{"compound": "ZrO2", "space_group": "C2/m", "method": "DFT-PBEsol", "volume [Å³ per atom]": 14.7, "measured": "ZrO2 (P21/c): volume 11.88 Å³/atom (diffraction)"}
{"compound": "monoclinic BaBiO3", "space_group": "C2/m", "method": "DFT-r2SCAN", "shortest distance from Bi to its first shell of neighbours [Å]": 2.132, "longest distance from Bi to its first shell of neighbours [Å]": 2.305}
{"compound": "La4GePTe2", "space_group": "Imma", "system": "Imma order with 62% unlike pairs", "method": "r2SCAN+SOC", "remark": "doubtful: it includes the strain energy of another functional's geometry", "formation energy [eV per atom]": -1.68}
{"compound": "C30H36Br2N2S4", "space_group": "P-1", "method": "HSE06+D3", "density [g/cm³]": 1.477, "mean distance to the nearest neighbour [Å]": 1.200, "lattice constant b [Å]": 9.345, "lattice constant c [Å]": 19.21, "mean distance from the S site to its first shell of neighbours [Å]": 1.639}
{"compound": "Cl", "space_group": "Pbca", "method": "r2SCAN+rVV10", "remark": "doubtful: it relaxed to a cell whose proportions differ from the given one's by over 8%", "mean electron effective mass [electron masses]": 1.84}
{"compound": "Ag5Au2", "space_group": "I4/mmm", "system": "-2% biaxial strain in the (100) plane", "method": "DFT-HSE06", "volume [Å³ per atom]": 17.2}
{"compound": "Na3BrI2", "space_group": "Cc", "method": "PBEsol+D3(BJ)", "remark": "doubtful: it includes the strain energy of another functional's geometry", "energy relative to the Imm2 order [meV/atom]": -0.729}
{"compound": "Ag1 Hf3 Mn2", "space_group": "P4/mmm", "method": "DFT (LDA)", "elastic constant C33 [GPa]": 217.4, "elastic constant C44 [GPa]": 38.45, "Poisson's ratio (Hill average)": 0.357, "longitudinal speed of sound in a polycrystal [km/s]": 4.192, "transverse speed of sound in a polycrystal [km/s]": 1.975, "elastic Debye temperature [K]": 262.5}
{"compound": "C4H9N7", "space_group": "P21/m", "system": "at 2 GPa", "method": "HSE06+D3(BJ)", "computed band gap [eV]": 6.32}
{"compound": "Ga3BP4", "space_group": "I-42m", "system": "Fmm2 order", "method": "DFT-HSE06", "remark": "doubtful: it includes the strain energy of another functional's geometry", "energy relative to the P-4m2 order [meV/atom]": -59.23}
{"compound": "Ga4 Sc1 V2", "space_group": "I4/mmm", "method": "DFT-PBEsol", "elastic constant C33 [GPa]": 250.5, "elastic constant C44 [GPa]": 88.60, "Poisson's ratio (Hill average)": 0.226, "longitudinal speed of sound in a polycrystal [km/s]": 6.118, "transverse speed of sound in a polycrystal [km/s]": 3.640, "elastic Debye temperature [K]": 486.1}
{"compound": "C4H2N2O4", "space_group": "P21/c", "system": "at 4.5 GPa", "method": "HSEsol", "computed smallest direct gap [eV]": 3.564}
{"compound": "Ge1 O8 Sb2 Sr1", "space_group": "C2/m", "method": "LAK", "formation energy [eV per atom]": -1.88}
{"compound": "Hf5Ag3", "space_group": "P4/mmm", "method": "PET-OMat-S (machine-learned potential)", "formation energy [eV per atom]": -0.08}
{"compound": "Ag1 C1 Se3", "space_group": "R-3c", "method": "MACE-MPA-0 (machine-learned potential)", "remark": "doubtful: it relaxed to a cell whose proportions differ from the given one's by over 8%", "elastic constant C11 [GPa]": 40.07, "elastic constant C12 [GPa]": 35.67, "elastic constant C13 [GPa]": 24.66, "elastic constant C33 [GPa]": 32.84, "elastic constant C44 [GPa]": 3.22}
{"compound": "C5H5NS3", "space_group": "P-1", "method": "PET-OMat-S+D3(BJ) (machine-learned potential)", "formation energy [eV per atom]": 0.00}
{"compound": "Cs2CaCd2S4", "space_group": "C2/m", "method": "r2SCAN+SOC", "hole mass (harmonic mean over directions) [m_e]": 0.917}
{"compound": "CrHfPt6", "space_group": "P4/mmm", "method": "DFT-PBEsol", "formation energy [eV per atom]": -0.64}
{"compound": "S1 Sb2 Te2", "space_group": "P2/m", "system": "+2% uniaxial strain along [010]", "method": "HSE06+D3", "lattice constant a [Å]": 7.069, "lattice constant b [Å]": 4.208, "lattice constant c [Å]": 10.28, "density [g/cm³]": 5.862, "mean distance to the nearest neighbour [Å]": 2.797, "shortest distance from Sb to its first shell of neighbours [Å]": 2.601}
{"compound": "GaB5P6", "space_group": "P3m1", "system": "-3% biaxial strain in the (10-10) plane", "method": "GFN1-xTB (tight binding)", "computed smallest direct gap [eV]": 0.452}
{"compound": "Sb4SeSTe4", "space_group": "Pm", "method": "r2SCAN+D3(BJ)", "mean electron effective mass [electron masses]": 0.22}
{"compound": "Al7 N3 P2 Sb2", "space_group": "Cm", "method": "OFR2", "density of states within about 0.4 eV of the Fermi level [states/eV per atom]": 0.127}
{"compound": "Br1 Cs1 Fe1 I2", "space_group": "C2/m", "system": "spins 120° spiral", "method": "DFT-r2SCAN", "largest spin moment on one atom [μB]": 3.407, "energy relative to the parallel start [meV per Fe atom]": -0.955}
{"compound": "Al1 Cu1 S2", "space_group": "P4_2/m", "method": "DFT-r2SCAN", "elastic Debye temperature [K]": 198.4}